Computed values

[HSE12] CSi [P-6m2, no. 187]: calculated smallest direct gap = 3.081 eV; vs lab value: CSi (cubic, F-43m): smallest direct gap = 6.0 eV (300 K)
[PBEsol] B1 AlN, at 10 GPa: calculated smallest direct gap = 6.106 eV; vs lab value: AlN (F-43m): smallest direct gap = 5.93 eV (film, spectroscopic ellipsometry)
[rVV10] ordered In0.125Ga0.875Se0.75S0.25 [P3m1, no. 156]: calculated smallest direct gap = 0.298 eV
[HISS] ordered In0.2Ga0.8N [R3m, no. 160]: calculated smallest direct gap = 2.560 eV; vs lab value: In0.2Ga0.8N (alloy, P63mc): band gap = 2.4 eV (film, 298 K, n-type, corrected for Fermi energy using interpolated electron mass, resonant Raman scattering)
[PBEsol] CHgN2 [R-3m, no. 166], on the lattice of CdCN2: calculated smallest direct gap = 1.190 eV
[GW (G0W0 from PBE)] CdTe [P3m1]: calculated smallest direct gap = 1.456 eV; vs lab value: CdTe (F-43m): band gap = 1.56 eV (bulk)
[LDA] ordered In0.4Al0.6N [R3m, no. 160]: calculated smallest direct gap = 0.983 eV
[r2SCANh] CdPbSSe [R3m, no. 160]: calculated smallest direct gap = 2.059 eV
[DD-RSH-CAM] HfSi3C4 [P-4m2], on the lattice of TiSi3C4: calculated smallest direct gap = 1.772 eV
[N12-SX] S2Sn [R-3m, no. 166]: calculated smallest direct gap = 2.548 eV; vs lab value: S2Sn (P-3m1): smallest direct gap = 2.88 eV (optical measurement)
[HSE06] IrPS [P213]: calculated smallest direct gap = 3.237 eV
[HSE06] ordered Sc0.25Ga0.5Al0.25N [Cmmm, no. 65], +3% biaxial strain in the (010) plane: calculated smallest direct gap = 1.621 eV, energy relative to the unstrained cell = 17.87 meV/atom, mean in-plane stress, positive in tension = 9.350 GPa
[r2SCAN+D3(BJ)-ATM] ilmenite-type LiNbO3 [R-3, no. 148]: calculated smallest direct gap = 4.421 eV; vs lab value: LiNbO3 (R3c): smallest direct gap = 4.12 eV (optical absorption)
[HSE06] In2RbSe4Tl [P-6m2, no. 187], +2% biaxial strain in the (10-10) plane: calculated smallest direct gap = 1.711 eV
[CAM-B3LYP] Mg2TiO4 [P-3m1]: calculated smallest direct gap = 9.374 eV
[LDA] MoCl6 [P-31m]: calculated smallest direct gap = 0.663 eV